DFT results

| compound | symmetry | system | functional | remark | volume [Å³/atom] | experimental value |
|---|---|---|---|---|---|---|
| tetragonal Li2CsBr3 | P-4m2, No. 115 | - | r²SCAN+SOC | - | 30.0 | - |
| cubic SnF4 | I-43m, No. 217 | - | r²SCAN+D3(BJ) | doubtful: two programs disagree under rev-vdW-DF2 | 12.7 | SnF4 (I4/mmm): volume = 13.01 Å³/atom (diffraction) |
| tetragonal Al2Ru | I4/mmm, No. 139 | +1% uniaxial strain along [001] | MACE-MPA-0 (machine-learned potential) | - | 13.8 | - |
| Au4Ag4Cd | I4/mmm | - | DFT-HSE06 | - | 17.8 | - |
| K3SF | Pm-3m | - | PBEsol+D3(BJ) | - | 23.5 | - |
| tetragonal NiCo3Pd3 | I4mm, No. 107 | - | EAM (force field) | - | 12.8 | - |
| tetragonal Pb2PtLaSi | I4mm, No. 107 | - | HISS | - | 24.3 | - |
| trigonal Zn3Mg3Se5Te | P3m1, No. 156 | - | DFT-HSE06 | - | 25.7 | - |
| tetragonal RhCoFe6 | P-4m2, No. 115 | - | MACE-MPA-0 (machine-learned potential) | - | 12.1 | - |
| orthorhombic Co5Zr | Cmmm, No. 65 | - | EAM (force field) | - | 12.6 | - |
| TaPt5 | P-62m | - | BEEF-vdW | - | 16.1 | - |
| orthorhombic Al4PtCo2 | Imm2, No. 44 | - | SevenNet-l3i5 (machine-learned potential) | - | 13.9 | - |